Formula, Space group, System, measured, Functional, Result
GaBrCl2, P1, -, -, HSE06+D3, density ρ 3.595 g/cc; mean nearest-neighbour (NN) spacing 2.404 Å; a-axis lattice constant 6.145 Å; unit-cell parameter b 6.151 Å; c 6.510 Å; average Ga-site bond length (6 nearest neighbors) 2.423 Å
MgCdAs4, P2221, 2 + 2 superlattice, -, DFT (r2SCAN), density ρ 4.871 g/cc; mean nearest-neighbour (NN) spacing 2.529 Å; a-axis lattice constant 4.655 Å; unit-cell parameter b 7.957 Å; c 8.035 Å; average distance between Cd and its 4 nearest neighbours 2.715 Å
Na₂HgSnCl₆, "R3, no. 146", -, -, DFT (r2SCAN), density ρ 3.604 g/cc; mean nearest-neighbour (NN) spacing 2.712 Å; a-axis lattice constant 6.983 Å; c 18.92 Å; average Hg-site bond length (6 nearest neighbors) 2.708 Å
TiSSe, "Pnma, no. 62", -, -, DFT (r2SCAN), density ρ 4.039 g/cc; mean nearest-neighbour (NN) spacing 2.463 Å; a-axis lattice constant 11.83 Å; unit-cell parameter b 3.509 Å; c 6.292 Å; average Ti-site bond length (7 nearest neighbors) 2.649 Å
AgCd₂TlSe₄, "I-42m, no. 121", -, -, DFT (r2SCAN), density ρ 6.093 g/cc; mean nearest-neighbour (NN) spacing 2.655 Å; a-axis lattice constant 6.170 Å; c 12.21 Å; average Tl-site bond length (4 nearest neighbors) 2.685 Å
Ir2Co4AlGa5, I4/mmm, -, -, DFT (r2SCAN), density ρ 11.14 g/cc; mean nearest-neighbour (NN) spacing 2.495 Å; a-axis lattice constant 4.121 Å; c 17.48 Å; average distance between Al and its 14 nearest neighbours 2.652 Å; average distance between Ga and its 14 nearest neighbours 2.700 Å
CrB-type strontium monosilicide, -, -, "density = 3.49 g/cm³ (X-ray), a = 4.826, b = 11.337, c = 4.052 Å (on the paper's own axes)", DFT (r2SCAN), density ρ 3.470 g/cc; mean nearest-neighbour (NN) spacing 2.876 Å; a-axis lattice constant 4.829 Å; unit-cell parameter b 11.32 Å; c 4.053 Å; average Sr-site bond length (7 nearest neighbors) 3.297 Å
BaNa2HfSe3S, Cm, -, -, DFT (PBEsol), density ρ 4.932 g/cc; mean nearest-neighbour (NN) spacing 2.624 Å; a-axis lattice constant 8.116 Å; unit-cell parameter b 11.07 Å; c 6.015 Å; lattice parameter β (conventional cell) 128.2 degrees
lithium tungstate, "Fd-3m, no. 227", -, -, DFT (r2SCAN), density ρ 5.789 g/cc; mean nearest-neighbour (NN) spacing 1.889 Å; a-axis lattice constant 8.437 Å; average Li-site bond length (6 nearest neighbors) 2.128 Å
CsLaTi₂O₆, "C2/m, no. 12", -, -, hybrid DFT (HSE06), density ρ 4.423 g/cc; mean nearest-neighbour (NN) spacing 1.994 Å; a-axis lattice constant 11.81 Å; unit-cell parameter b 5.508 Å; c 5.792 Å; lattice parameter β (conventional cell) 112.5 degrees
Cu2GaSi, P4/mmm, -, -, DFT (r2SCAN), density ρ 7.141 g/cc; mean nearest-neighbour (NN) spacing 2.607 Å; a-axis lattice constant 2.646 Å; c 7.470 Å; average Cu-site bond length (13 nearest neighbors) 2.718 Å
CsSnH, Ama2, -, -, DFT (PBEsol), density ρ 4.301 g/cc; mean nearest-neighbour (NN) spacing 2.158 Å; a-axis lattice constant 4.794 Å; unit-cell parameter b 14.09 Å; c 5.777 Å; average Cs-site bond length (2 nearest neighbors) 2.862 Å
ZrTiNb4Mo6, C2/m, -, -, DFT (r2SCAN), density ρ 8.960 g/cc; mean nearest-neighbour (NN) spacing 2.775 Å; a-axis lattice constant 9.099 Å; unit-cell parameter b 6.442 Å; c 7.238 Å; lattice parameter β (conventional cell) 108.4 degrees
CdGaAlSeS₂Te, "P1, no. 1", -, -, DFT (r2SCAN), density ρ 4.364 g/cc; mean nearest-neighbour (NN) spacing 2.383 Å; a-axis lattice constant 5.737 Å; unit-cell parameter b 5.967 Å; c 6.604 Å; average Cd-site bond length (4 nearest neighbors) 2.660 Å
Ag₄SiGeS₆, "Cm, no. 8", -, -, DFT (r2SCAN), density ρ 4.623 g/cc; mean nearest-neighbour (NN) spacing 2.284 Å; a-axis lattice constant 7.107 Å; unit-cell parameter b 11.62 Å; c 7.110 Å; lattice parameter β (conventional cell) 117.5 degrees
V₅Cu, "Cmmm, no. 65", -, -, DFT (r2SCAN), density ρ 6.794 g/cc; mean nearest-neighbour (NN) spacing 2.491 Å; a-axis lattice constant 4.285 Å; unit-cell parameter b 12.02 Å; c 3.021 Å; average Cu-site bond length (14 nearest neighbors) 2.747 Å